LDA predicts that La2AsTe [R-3m] has a formation energy per atom of -1.67 eV atom⁻¹.
LDA predicts that tetragonal PVO4 [I41/amd] has a formation energy per atom of -2.45 eV atom⁻¹.
MACE-MPA-0 (machine-learned potential) gives cubic PtGe [P213] a formation energy per atom of -0.29 eV atom⁻¹. In experiments on PtGe (Pnma), the formation enthalpy is -91 kJ/mol (by direct synthesis calorimetry).
r2SCAN+D3(BJ) predicts that NaLiAg2HfS4 [P-42m] has a formation energy per atom of -1.14 eV atom⁻¹.
PET-MAD-S 1.6 (machine-learned potential) gives MgZn4Se5 [I-4m2] a formation energy per atom of -0.99 eV atom⁻¹.
rVV10 gives trigonal Ta2MoSe4Te2 [P3m1] a formation energy per atom of -0.53 eV atom⁻¹.
HSE06 gives orthorhombic Ta2WMoP4 [Amm2] (remark: doubtful: it includes the strain energy of another functional's geometry) a formation energy per atom of -0.85 eV atom⁻¹.
PET-OMat-S (machine-learned potential) predicts that orthorhombic Ta4Nb4MnFe [Cmmm] has a formation energy per atom of -0.06 eV atom⁻¹.
r2SCAN+D3(BJ) gives tetragonal ZnLa2N2 [I4/mmm] a formation energy per atom of -1.21 eV atom⁻¹.
SevenNet-0 (machine-learned potential) predicts that V2NiPt2Pd [Pmm2] (remark: doubtful: it relaxed to a cell whose proportions differ from the given one's by over 8%) has a formation energy per atom of -0.42 eV atom⁻¹.
MACE-MPA-0 (machine-learned potential) gives monoclinic CsNaCdO2 [C2/m] a formation energy per atom of -1.25 eV atom⁻¹.
WC gives trigonal BaCaAu2Ag2 [P-3m1] (remark: doubtful: it includes the strain energy of another functional's geometry) a formation energy per atom of -0.51 eV atom⁻¹.